At the r2SCAN, at 300 K with vibrations level, tetragonal HfTiWAu intermetallic [P4/nmm] shows an equilibrium volume at 300 K (r2SCAN + phonons) of 17.78 Å³/atom. At the HSE06 level, monoclinic Rb$_{6}$Co$_{2}$O$_{7}$ (rubidium cobalt oxide) [P2$_{1}$/c] shows a calculated VBM–CBM gap of 3.21 eV. According to r²SCAN, orthorhombic SrCrCoPdP$_{3}$ [Cmc2$_{1}$] has a D$_{calc}$ of 5.45 g/cm3, an E$_{hull}$ (compound itself excluded from the hull) of 171 meV per atom, a cohesion energy of 4.09 eV atom⁻¹ and a N(E$_{F}$) of 0.47 per eV per atom. According to r²SCAN, the (010) surface of orthorhombic LuFeSi$_{2}$ (lutetium iron silicide) [Cmcm] has a surface energy of 1.43 J/m². According to r2SCAN+rVV10, CuHfSnO5 [P21] has a volume of 11.7 Å³/atom. According to HSE06, rhombohedral BiTiOsO$_{6}$ (bismuth titanium osmium oxide) [R3] has a calculated VBM–CBM gap of 1.41 eV. According to r2SCAN+U, monoclinic Cu$_{3}$NiO$_{6}$ (copper nickel oxide) [P2$_{1}$/c] has a formation energy of -0.68 eV atom⁻¹. At the r2SCAN+rVV10 level, trigonal CoSi$_{2}$Bi [P-3m1] (non-spin-polarized) shows a volume of 18.2 Å³/atom. At the r²SCAN level, rhombohedral Cr$_{3}$MnSi$_{4}$ (chromium manganese silicide) [R3] shows a bulk modulus B$_{0}$ of 156 GPa. According to r2SCAN+U, monoclinic Mg$_{2}$(CO$_{3}$)F$_{2}$ [C2/c] has a calculated VBM–CBM gap of 6.21 eV. At the r2SCAN+rVV10 level, monoclinic Ag$_{4}$PtSe$_{3}$ (silver platinum selenide) [P2$_{1}$/c] shows a magnetic moment per atom of 0.00 μ_B/atom. According to PBEsol, tetragonal Y$_{7}$Zn$_{2}$H$_{10}$ (yttrium zinc hydride) [I4/mmm] has a modulus of rigidity of 47 GPa and a modulus of elasticity in tension of 117 GPa. According to r²SCAN, orthorhombic MgNb$_{2}$O$_{6}$ (magnesium niobium oxide) [P2$_{1}$2$_{1}$2$_{1}$] (non-spin-polarized) has a formation energy of -2.95 eV atom⁻¹. Measurements on MgNb2O6 (Pbcn) find a formation enthalpy of -2576 kJ/mol (powder, DSC heat of reaction of MgO with Nb2O5). At the r²SCAN level, tetragonal Rh$_{2}$NbSn intermetallic [I4/mmm] shows a bulk modulus B$_{0}$ of 212 GPa. At the r²SCAN level, cubic Co$_{3}$GaC (cobalt gallium carbide) [Pm-3m] shows a modulus of rigidity of 110 GPa and a modulus of elasticity in tension of 282 GPa. According to r2SCAN+U+rVV10, MgCr(CO3)2 [P21/c] has a volume of 9.6 Å³/atom.